Simulation summary

Crystal & Symmetry & Case & expt. & Theory & Remark & Result \\
\hline
Al$_4$PNS$_3$ & P$\bar{6}$m2 & - & - & PBEsol & - & cell volume per atom 16.7 Å³ per atom \\
Li$_2$NbVO$_6$ & R3 & - & - & PBEsol & - & ΔH$_f$ -2.50 eV/atom \\
NaCuHBr$_2$ & Pmmm & at 5 GPa & - & LDA & - & cell volume per atom 16.0 Å³ per atom \\
Ta$_3$VC$_2$N$_2$ & P3m1 & - & - & PET-OMAD-S (machine-learned potential) & - & G$_H$ 173.7 GPa; VRH-averaged elastic modulus E 435.6 GPa; c$_{11}$ 505.7 GPa; c$_{12}$ 161.4 GPa; c$_{13}$ 167.5 GPa; c$_{33}$ 670.6 GPa \\
CdI2-type HfS$_2$ & - & - & highest zone-centre phonon = 337.4 cm⁻¹ (1T, single crystal, 300 K, Raman scattering) & optB88-vdW & without LO-TO splitting & highest optical phonon frequency at Γ 329 cm⁻¹ \\
WMo$_3$S$_8$ & P$\bar{6}$m2 & under biaxial strain of -2.4% in the (0001) plane, other dimensions fixed & - & GFN1-xTB (tight binding) & doubtful: it relaxed to a cell whose proportions differ from the given one's by over 8%; without LO-TO splitting & highest optical phonon frequency at Γ 461 cm⁻¹ \\
ThCo$_2$Ge$_2$ & P4/nmm & ISPIN = 1 & - & r2SCAN & - & electronic density of states near the Fermi level (within about 0.2 eV) 0.786 states/eV per atom; relative energy (reference: run with ferromagnetic initial moments) 28.81 meV per Co atom \\
Hf$_3$SnS$_8$ & P$\bar{3}$m1 & +1% biaxial strain parallel to (0001) & - & PBE+D3(BJ) & - & strain perpendicular to the (0001) plane -0.477 % \\
Ba$_3$ZrTi$_2$O$_9$ & P4/mmm & [110], [001] shear strain component = +4.5% & - & PBEsol & doubtful & hole effective mass (harmonic mean over directions) 1.245 m₀ \\
lithium niobate-type ZnGeO$_3$ & - & -1% biaxial strain parallel to (10$\bar{1}$0) & - & PET-OMat-S+D3(BJ) (machine-learned potential) & - & cell volume per atom 9.6 Å³ per atom \\
Hg2Zn5S6Se & R3m & -2.25% biaxial strain in the (0001) plane & - & MACE-MPA-0 (machine-learned potential) & - & energy relative to the unstrained structure 7.804 meV/atom; mean in-plane normal stress in the tension-positive convention -2.552 GPa \\
Heusler Co$_2$FeSi & - & - & - & PET-OMat-S (machine-learned potential) & - & bulk elastic modulus 185 GPa \\
ScBN$_2$ & P3m1 & at 5 GPa & - & PBEsol & doubtful & effective mass of electrons 1.03 m₀ \\
Y4Bi2NbSbS14 & C2/m & - & - & SevenNet-0 (machine-learned potential) & - & minimum optical phonon frequency ω$_{min}$ at the Γ point (imaginary modes negative) -71.04 cm⁻¹ \\
CdHgZn$_2$S$_4$ & P3m1 & - & - & HSE06 & - & theoretical min. direct gap 1.826 eV \\
La2ScInO6 & P21/c & +1.12% shear strain between [010] and [001] & - & PBE0 & - & theoretical min. direct gap 5.753 eV \\
GeSiO$_4$ & P$\bar{4}$2$_1$m & ε_[001] = +1%, uniaxial & - & PBEsol & - & theoretical energy gap 2.85 eV \\
Ga$_2$PAs & P3m1 & P3m1 ordered phase, 17% dissimilar pairs & - & PBEsol & - & ΔH$_f$ -0.35 eV/atom \\
MgSnN$_2$ & P3m1 & - & MgSnN2 (alloy, Fm-3m): band gap = 2.3 eV & r2SCAN & doubtful: the gap is so narrow that the bands may be crossed or inverted & theoretical min. direct gap 0.045 eV \\
Cr$_3$Re$_2$B & P4$_1$32 & - & - & PBE & - & cell volume per atom 12.1 Å³ per atom \\
hexagonal close-packed Ru & - & - & shear modulus = 173 GPa (hcp), Young's modulus = 412 GPa (approximate), C11 = 562.6 GPa (hcp, single crystal, 298 K, adiabatic), C12 = 187.8 GPa (hcp) & PBEsol & - & electronic density of states near the Fermi level (within about 0.2 eV) 0.795 states/eV per atom; Fermi velocity averaged over the Fermi surface 6.574 10⁵ m/s; G$_H$ 219.7 GPa; VRH-averaged elastic modulus E 544.0 GPa; c$_{11}$ 631.1 GPa; c$_{12}$ 196.4 GPa \\
NbSi$_5$C$_6$ & P3m1 & - & - & GFN1-xTB (tight binding) & doubtful: the cell is unstable against strain in DFT & bulk elastic modulus 182 GPa \\
Sn$_2$SiGe$_3$ & Cm & ε_[010] = +1%, uniaxial & - & PET-OMAD-S (machine-learned potential) & - & cell volume per atom 26.0 Å³ per atom \\
alpha-Sn2P2O7 & P21/c & +3% biaxial strain in the (001) plane & - & PBEsol & - & energy relative to the unstrained structure 5.208 meV/atom; mean in-plane normal stress in the tension-positive convention 2.052 GPa \\